First-principles data

* Rb2BeSiTe2Se2 (#9): HSE06 hybrid DFT calculated electronic band gap 2.48 eV
* M'-type yttrium orthotantalate: HSE06 hybrid DFT calculated electronic band gap 5.76 eV; vs experimental value: optical gap = 5.1 eV (at an unstated temperature, from absorption and luminescence, on a powder)
* HgZnGa2As2Se2 (#6): r²SCAN+rVV10 calculated electronic band gap 0.69 eV
* K3Sr16Sm5As2S22 (#12): HSE06 hybrid DFT (remark: 4f levels left out) calculated electronic band gap 1.93 eV
* LaSn (#63): r2SCAN meta-GGA calculated electronic band gap 0.00 eV
* barium ditelluride (BaTe2) (#140): HSE06 hybrid DFT calculated electronic band gap 1.11 eV
* Ca4IrO6 (#167): HSE06 hybrid DFT calculated electronic band gap 1.31 eV
* KCdP (#194): r2SCAN meta-GGA calculated electronic band gap 0.73 eV
* Ni16MnSi7O32 (#111): r²SCAN+U calculated electronic band gap 0.81 eV
* Zr5Ge2 (#15): HSE06 hybrid DFT calculated electronic band gap 0.00 eV
* neodymium orthoantimonate (NdSbO4) (#15): HSE06 hybrid DFT (remark: 4f levels left out) calculated electronic band gap 4.01 eV
* LiHgGaS3 (#9), start: r²SCAN: GW (G₀W₀@r²SCAN) calculated electronic band gap 3.17 eV
* KTiON (#29): GW (G₀W₀@r²SCAN) calculated electronic band gap 4.31 eV
* Ag3TaO4 (#91): r2SCAN meta-GGA calculated electronic band gap 1.24 eV
* InAlAs2 (R3m): r2SCAN meta-GGA calculated electronic band gap 1.05 eV
* AgSbO3 (Pnn2): r2SCAN meta-GGA calculated electronic band gap 1.06 eV; vs experimental value: AgSbO3 (R-3): optical gap = 2.5 eV (at room temperature, by spectroscopic ellipsometry, on a pressed pellet)
* LiBaCuSiTe4 (#82): HSE06 hybrid DFT calculated electronic band gap 1.29 eV
* BeSiAs2 (#26): an optimally tuned hybrid with spin-orbit coupling calculated electronic band gap 1.27 eV
* Cs2PrTe2I (P-3m1): r²SCAN+rVV10 (remark: 4f levels left out) calculated electronic band gap 1.85 eV
* CdBe4Te5 (#31): DD-RSH-CAM with spin-orbit coupling calculated electronic band gap 1.95 eV
* RbTlScInO4 (P2/m): HSE06 hybrid DFT calculated electronic band gap 1.86 eV
* Rb2PtTe2 (#71): HSE06 hybrid DFT calculated electronic band gap 1.69 eV
* mercuric selenide (HgSe) (#15): DFT (PBEsol) calculated electronic band gap 0.15 eV; vs experimental value: HgSe (F-43m): band gap = 0.0 eV (zero-gap material)
* TlAlAs2 (#122): HSE06 hybrid DFT calculated electronic band gap 0.65 eV
* GeS (Ama2): DD-r²SCANH with spin-orbit coupling calculated electronic band gap 0.89 eV; vs experimental value: GeS (orthorhombic, Pnma): band gap = 1.8 eV
* strontium pyrotantalate (Sr2Ta2O7) (#63): HSE06 hybrid DFT calculated electronic band gap 4.50 eV; vs experimental value: band gap = 4.5 eV
* HgMoTe2 (P63/mmc): HSE06 hybrid DFT calculated electronic band gap 0.97 eV
* Rb2Ir3O8 (R-3m): r2SCAN meta-GGA calculated electronic band gap 0.00 eV
* Ba8Ga4HfTiTe2O24 (#166): HSE06 hybrid DFT calculated electronic band gap 4.80 eV
* CaPd4Al (I4/mmm): r2SCAN meta-GGA calculated electronic band gap 0.00 eV
* SrCa3Se4 (#164): HSE06 hybrid DFT calculated electronic band gap 3.17 eV
* GaSe (P-6m2), start: r²SCAN: GW (G₀W₀@r²SCAN) calculated electronic band gap 2.18 eV; vs experimental value: band gap = 2.0 eV (300 K)